ErBiO3 (R3c) by Boltzmann equation in r2SCAN -> ratio of coherence conductivity κc to total lattice thermal conductivity κL at 300 K (BTE with the r2SCAN functional) 10.34 %, κL,max/κL,min (r2SCAN, 300 K) 1.02, smallest principal value of the lattice thermal conductivity tensor at 300 K calculated with the r²SCAN functional 3.44 W/m·K, mean phonon Γ/ω (r2SCAN, 300 K) 4.1 %, Tr(κL)/3 at 300 K from DFT (r2SCAN) and the Boltzmann transport equation 3.46 W/m·K
Na2AuAs (Cmcm) by Boltzmann equation in r2SCAN -> ratio of coherence conductivity κc to total lattice thermal conductivity κL at 300 K (BTE with the r2SCAN functional) 12.05 %, r2SCAN Boltzmann-transport lattice thermal conductivity anisotropy (highest/lowest direction) at 300 K 1.35, κ_lat along the lowest-conductivity axis (T = 300 K, BTE, r²SCAN) 1.09 W/m·K, average phonon linewidth-to-frequency ratio at 300 K from the Boltzmann transport equation with r2SCAN 5.12 %, Tr(κL)/3 at 300 K from DFT (r2SCAN) and the Boltzmann transport equation 1.23 W/m·K
6H-SiC (P63mc) by Boltzmann equation in r2SCAN -> ratio of coherence conductivity κc to total lattice thermal conductivity κL at 300 K (BTE with the r2SCAN functional) 0.20 %, r2SCAN Boltzmann-transport lattice thermal conductivity anisotropy (highest/lowest direction) at 300 K 1.57, κ_lat along the lowest-conductivity axis (T = 300 K, BTE, r²SCAN) 267.52 W/m·K, mean phonon Γ/ω (r2SCAN, 300 K) 0.1 %, κl,avg at T = 300 K (r²SCAN) 369.78 W/m·K; vs measured: thermal conductivity = 5 W/(cm K) (6H, 300 K)
Cu2CdGeTe2S2 (C2) by Boltzmann equation in r2SCAN -> ratio of coherence conductivity κc to total lattice thermal conductivity κL at 300 K (BTE with the r2SCAN functional) 2.14 %, r2SCAN Boltzmann-transport lattice thermal conductivity anisotropy (highest/lowest direction) at 300 K 1.14, κ_lat along the lowest-conductivity axis (T = 300 K, BTE, r²SCAN) 3.38 W/m·K, mean phonon Γ/ω (r2SCAN, 300 K) 2.4 %, Tr(κL)/3 at 300 K from DFT (r2SCAN) and the Boltzmann transport equation 3.67 W/m·K
AgIn5S8 (F-43m) by Boltzmann equation in r2SCAN+rVV10 -> ratio of coherence conductivity κc to total lattice thermal conductivity κL at 300 K (BTE with the r2SCAN functional) 10.59 %, r2SCAN Boltzmann-transport lattice thermal conductivity anisotropy (highest/lowest direction) at 300 K 1.00, κ_lat along the lowest-conductivity axis (T = 300 K, BTE, r²SCAN) 2.45 W/m·K, average phonon linewidth-to-frequency ratio at 300 K from the Boltzmann transport equation with r2SCAN 2.93 %, Tr(κL)/3 at 300 K from DFT (r2SCAN) and the Boltzmann transport equation 2.45 W/m·K, average lattice thermal conductivity at 300 K for a grain size of 50 nm (r2SCAN+rVV10) 1.2 W/m·K; vs measured: AgIn5S8 (alloy, Fd-3m): thermal conductivity = 2.6 W/(m K) (300 K, absolute steady-state method)
Sm2SiO4Se (Pbcm) by Boltzmann equation in r2SCAN -> ratio of coherence conductivity κc to total lattice thermal conductivity κL at 300 K (BTE with the r2SCAN functional) 9.32 %, average phonon linewidth-to-frequency ratio at 300 K from the Boltzmann transport equation with r2SCAN 1.61 %
ZnSnSbP (Cc) by Boltzmann equation in r2SCAN+rVV10 -> ratio of coherence conductivity κc to total lattice thermal conductivity κL at 300 K (BTE with the r2SCAN functional) 0.00 %, r2SCAN Boltzmann-transport lattice thermal conductivity anisotropy (highest/lowest direction) at 300 K 1.04, κ_lat along the lowest-conductivity axis (T = 300 K, BTE, r²SCAN) 13.20 W/m·K, average phonon linewidth-to-frequency ratio at 300 K from the Boltzmann transport equation with r2SCAN 0.50 %, average lattice thermal conductivity at 300 K (r2SCAN+rVV10) 13.4 W/m·K
MgBeTe2 (I-42d) by Boltzmann equation in r2SCAN -> ratio of coherence conductivity κc to total lattice thermal conductivity κL at 300 K (BTE with the r2SCAN functional) 0.71 %, r2SCAN Boltzmann-transport lattice thermal conductivity anisotropy (highest/lowest direction) at 300 K 1.14, κ_lat along the lowest-conductivity axis (T = 300 K, BTE, r²SCAN) 14.63 W/m·K, average phonon linewidth-to-frequency ratio at 300 K from the Boltzmann transport equation with r2SCAN 0.50 %, κl,avg at T = 300 K (r²SCAN) 16.02 W/m·K
Cu2CdSiS4 (Pmn21) by Boltzmann equation in r2SCAN -> ratio of coherence conductivity κc to total lattice thermal conductivity κL at 300 K (BTE with the r2SCAN functional) 3.34 %, r2SCAN Boltzmann-transport lattice thermal conductivity anisotropy (highest/lowest direction) at 300 K 1.30, smallest principal value of the lattice thermal conductivity tensor at 300 K calculated with the r²SCAN functional 3.34 W/m·K, average phonon linewidth-to-frequency ratio at 300 K from the Boltzmann transport equation with r2SCAN 2.96 %, Tr(κL)/3 at 300 K from DFT (r2SCAN) and the Boltzmann transport equation 4.00 W/m·K
CdIn4P4Se (R3m) by Boltzmann equation in r2SCAN -> ratio of coherence conductivity κc to total lattice thermal conductivity κL at 300 K (BTE with the r2SCAN functional) 0.54 %, r2SCAN Boltzmann-transport lattice thermal conductivity anisotropy (highest/lowest direction) at 300 K 1.71, κ_lat along the lowest-conductivity axis (T = 300 K, BTE, r²SCAN) 9.42 W/m·K, average phonon linewidth-to-frequency ratio at 300 K from the Boltzmann transport equation with r2SCAN 0.74 %, κl,avg at T = 300 K (r²SCAN) 13.86 W/m·K
Hf2(CN2)N2 (P-3m1) by Boltzmann equation in r2SCAN -> ratio of coherence conductivity κc to total lattice thermal conductivity κL at 300 K (BTE with the r2SCAN functional) 5.75 %, r2SCAN Boltzmann-transport lattice thermal conductivity anisotropy (highest/lowest direction) at 300 K 1.24, κ_lat along the lowest-conductivity axis (T = 300 K, BTE, r²SCAN) 3.11 W/m·K, average phonon linewidth-to-frequency ratio at 300 K from the Boltzmann transport equation with r2SCAN 3.62 %, κl,avg at T = 300 K (r²SCAN) 3.59 W/m·K
Cu2InGaO4 (P-3m1) by Boltzmann equation in r2SCAN -> ratio of coherence conductivity κc to total lattice thermal conductivity κL at 300 K (BTE with the r2SCAN functional) 1.88 %, r2SCAN Boltzmann-transport lattice thermal conductivity anisotropy (highest/lowest direction) at 300 K 2.19, κ_lat along the lowest-conductivity axis (T = 300 K, BTE, r²SCAN) 9.98 W/m·K, average phonon linewidth-to-frequency ratio at 300 K from the Boltzmann transport equation with r2SCAN 2.08 %, Tr(κL)/3 at 300 K from DFT (r2SCAN) and the Boltzmann transport equation 13.95 W/m·K